formula; symmetry; method; result; lab value
Tl2O3; Ia-3, no. 206; PBE; a-axis lattice constant 10.762 Å; a = 10.543 Å (avicennite, diffraction)
GdPd3; Pm-3m; r2SCAN; V/N 17.4 Å³/atom; volume = 16.98 Å³/atom (diffraction)